Computed values

At the PET-MAD-S 1.6 (machine-learned potential) level, CdGeCS in Pmm2 shows a volume of 17.9 Å³/atom.
According to DFT (PBEsol), willemite-II Si3N4 in I-43d (-0.5% biaxial strain in the (001) plane) has a volume of 9.6 Å³/atom. Experiment gives unstrained Si3N4 (P63/m) a volume of 10.39 Å³/atom (200 K, diffraction).
At the DFT-LDA level, δ-HfN shows a volume of 11.1 Å³/atom. As measured, it has a volume of 11.53 Å³/atom (diffraction).
At the PET-OMAD-S+D3(BJ) (machine-learned potential) level, Sr2ZnWO6 in Fm-3m (at 2 GPa) shows a volume of 12.0 Å³/atom. In the lab, Sr2ZnWO6 (Fm-3m) at ambient pressure shows a volume of 12.59 Å³/atom (diffraction).
According to DFT-LDA, Sr3SO6 in Cmcm (at 2 GPa) has a volume of 16.5 Å³/atom.
At the PET-OMAD-S (machine-learned potential) level, PbTaP2Cl in Ima2 shows a volume of 22.5 Å³/atom.
According to r2SCAN meta-GGA, Ag has a volume of 17.3 Å³/atom. In experiments on Ag (Fm-3m), the volume is 17.05 Å³/atom (293 K, diffraction).
According to DFT (PBEsol), MgZnO2 in P4/mmm has a volume of 9.6 Å³/atom.
At the rev-vdW-DF2 level, ZnCu2SnO4 in P4mm (at 6 GPa) shows a volume of 12.0 Å³/atom.
According to AM05+U, BaSrHfTiO6 in Pmmm (-2% uniaxial strain parallel to [001]) has a volume of 13.2 Å³/atom.
According to PET-OMat-S (machine-learned potential), MnZn3 in Cmmm (remark: not the ground state) has a volume of 14.0 Å³/atom. As measured, MnZn3 (Pm-3m) has a volume of 14.38 Å³/atom (diffraction).
According to PET-OMat-S (machine-learned potential), CdAs2O6 in P-31m has a volume of 11.6 Å³/atom. Experiment gives it a volume of 10.91 Å³/atom (293 K, diffraction).
According to DFT (PBEsol), CdIn2GeO6 in P-6m2 has a volume of 13.1 Å³/atom.
According to PBE+D3(BJ), PbHg2SnO5 in P3m1 has a volume of 16.0 Å³/atom.
According to SevenNet-l3i5 (machine-learned potential), pyrite-type HInO2 (relaxed from P213) has a volume of 9.8 Å³/atom. In the lab, HInO2 (Pmn21) shows a volume of 9.80 Å³/atom (diffraction).
At the r2SCAN meta-GGA level, BaIrAgIn2 in I4mm (-1% uniaxial strain parallel to [110]) shows a volume of 25.3 Å³/atom.
According to DFT-LDA, Ni5AuZn6 in Pmmm has a volume of 11.7 Å³/atom.
According to DFT (PBEsol), Ba2CuO2Cl in R-3m has a volume of 24.2 Å³/atom. In the lab, Ba2CuO2Cl (R-3m) shows a volume of 24.99 Å³/atom (diffraction).
According to DFT (PBEsol), In2AlAsSb2 in Cm has a volume of 30.5 Å³/atom.
According to revPBE+D3(BJ), SrSeO4 in F-43m has a volume of 18.1 Å³/atom. As measured, SrSeO4 (P21/c) has a volume of 14.52 Å³/atom (diffraction).
At the DFT (PBE) level, Ag2InGaO4 in P-6m2 shows a volume of 13.9 Å³/atom.
According to DFT (PBE), Nb2W3 in Fmmm has a volume of 16.8 Å³/atom.
At the r²SCAN+SOC level, zinc-blende HgSe in F-43m (under biaxial strain of +1.5% in the (001) plane) shows a volume of 29.4 Å³/atom. In the lab, unstrained HgSe (F-43m) shows a volume of 28.15 Å³/atom (diffraction).
According to PET-OMat-S (machine-learned potential), MnFe6Co in P4/mmm (P4/mmm atomic arrangement with 100% mixed pairs) has a volume of 11.3 Å³/atom.
At the DFT (PBE) level, Ta2Nb4C3 in P-3m1 (-0.75% uniaxial strain along [1-100]) shows a volume of 14.0 Å³/atom.
According to rigid-ion Morse (force field), Ba3ZrTi2O9 in Amm2 (remark: doubtful) has a volume of 13.5 Å³/atom.
At the r2SCAN meta-GGA level, MgZnSe2 in P3m1 shows a volume of 24.5 Å³/atom.
According to PET-OMat-S (machine-learned potential), Ba2Mn2Sb3Bi in Immm has a volume of 31.4 Å³/atom.
According to DFT (PBE), FeSi-type RuSi in P2_13 (+1.5% uniaxial strain parallel to [001]) has a volume of 13.4 Å³/atom.
According to PET-OMAD-S+D3(BJ) (machine-learned potential), HfZrSe4 in P-3m1 has a volume of 22.5 Å³/atom.
According to CHGNet 0.3.0 (machine-learned potential), CdSnO3 in R32 has a volume of 13.5 Å³/atom.
At the MACE-MPA-0+D3(BJ) (machine-learned potential) level, AlGaO3 in Cm shows a volume of 10.1 Å³/atom.